Calculated properties

| Formula | Space group | System | experiment | Method | Remark | Calculated band gap [eV] |
|---|---|---|---|---|---|---|
| C2HgN2Se2 | No. 12 | - | - | HSE06+D3 | - | 2.91 |
| In2Sb2S3Te3 | P2/m | +1.2% shear strain between [100] and [010] | - | HSE06+D3(BJ) | - | 0.00 |
| Zn3P2O8 | No. 2 | -2.25% [010] uniaxial strain | - | HSE06 | - | 5.32 |
| Y3IrAl3SnGe | P-6 | -1.5% uniaxial strain along [11-20] | - | HSE06 | - | 0.00 |
| Ti2CrAg | No. 123 | - | - | vdW-DF3-opt2 | - | 0.00 |
| magnesium metagermanate | No. 61 | - | optical gap 5.68 eV (polycrystal, 295 K, diffuse reflectance) | CAM-B3LYP | - | 8.33 |
| TiMo2NiSi4 | No. 6 | - | - | r2SCAN | doubtful: it relaxed to a cell whose proportions differ from the given one's by over 8% | 0.00 |
| Sn4SSeTe2 | Cmmm | at 2 GPa | - | r2SCAN | - | 0.00 |